How well do first-principles methods describe C8H8N4O2 (P21/c)?

Volume: calculated: r2SCAN+D3(BJ) 8.695 Å³/atom; r2SCAN+D3(BJ)-ATM 8.781 Å³/atom; HSE06+D3 8.896 Å³/atom; rVV10 8.767 Å³/atom | lab: 8.95 Å³/atom (100 K, diffraction)